- ZrTiSeS3O2, sheet, strained +1% along both in-plane axes: HSE06 computed smallest direct gap 1.752 eV
- Na3PSe4 (space group I-43m, no. 217), lattice fixed to that of Na3SbSe4: HSE06@PBE computed smallest direct gap 2.253 eV
- ordered W0.5Mo0.5S2, sheet, lattice fixed to that of WMoSe4: HSE06@PBE computed smallest direct gap 1.822 eV
- SiC (space group P3m1): PBE+D4 computed smallest direct gap 3.043 eV; vs measured: SiC (cubic, F-43m): smallest direct gap 6.0 eV (300 K)
- InGa3PAs3 (space group Pmm2, no. 25): GW (G0W0 from PBE) computed smallest direct gap 0.835 eV
- CaGeO3 perovskite (space group Pnma): PBE computed smallest direct gap 2.101 eV
- YTaO4 (space group P-4m2, no. 115), at a pressure of 5 GPa: GW (G0W0 from PBE) computed smallest direct gap 4.183 eV; vs measured: YTaO4 (C2/c) at ambient pressure: optical gap 5.0 eV (single crystal, absorption edge from Tauc plots of polarized transmittance)
- 2H-AgInO2, (0001) biaxial strain, ε_∥ = -3%, ε_⊥ = 0: r²SCAN computed smallest direct gap 1.477 eV; vs measured: unstrained AgInO2 (3-layer polytype, R-3m): smallest direct gap 3.0 eV (powder, diffuse reflectance)
- K2PtC2 (space group P-3m1), +2% uniaxial strain along [11-20]: HSE06@PBE computed smallest direct gap 1.710 eV
- MgBe2As2 (space group P-3m1, no. 164): PBE computed smallest direct gap 2.523 eV
- W2Mo2S7Se (space group P3m1, no. 156), (0001)-plane biaxial strain: +1%: PBEsol computed smallest direct gap 0.933 eV
- CaGeCS (space group Pmm2, no. 25): HSE06+D3(BJ) computed smallest direct gap 1.551 eV
- ScPbPCl2 (space group P-6m2): rVV10 computed smallest direct gap 0.859 eV
- SrBaTi2O6 (space group Fm-3m, no. 225): SCAN computed smallest direct gap 2.179 eV; vs measured: SrBaTi2O6 (alloy, Pm-3m): smallest direct gap 3.96 eV (film, optical transmittance)
- SnZnO2 (space group P4mm, no. 99): HSE06@PBE computed smallest direct gap 2.500 eV
- 4H-SnS2 (space group P63mc, no. 186): PBE+D3(BJ) computed smallest direct gap 1.428 eV; vs measured: SnS2 (P-3m1): smallest direct gap 2.88 eV (optical measurement)
- Sr2TiSnO6 (space group I4/m, no. 87), under uniaxial strain of +1.5% in the [001] direction, other dimensions fixed: PBEsol computed smallest direct gap 2.955 eV
- rhombohedral BaTiO3: LDA (VWN) computed smallest direct gap 2.616 eV; vs measured: BaTiO3 (tetragonal, P4mm): smallest direct gap 3.05 eV (single crystal, 298 K, from k^2 extrapolation, optical absorption edge)
- ordered CdS0.2Te0.8 (space group R3m, no. 160): PBEsol0 computed smallest direct gap 1.709 eV
- Mg2Zn3Cd3O8 (space group Pm, no. 6): LDA computed smallest direct gap 0.525 eV
- Ba2AlTaO6 (space group Fm-3m, no. 225), initial space group: Fm-3m: PBE computed smallest direct gap 3.734 eV
- BaAl2SnO6 (space group I-42m): LDA computed smallest direct gap 0.790 eV
- ZrTiS2Se2 (space group P3m1, no. 156), (0001)-plane biaxial strain: -1.5%: HSE06 (remark: doubtful: the step to a band edge, which was taken from another method's bands, may not hold here) computed smallest direct gap 0.731 eV
- TiSiO4 (space group C2, no. 5), uniaxially strained by +4.5% along [001]: HSEsol computed smallest direct gap 5.295 eV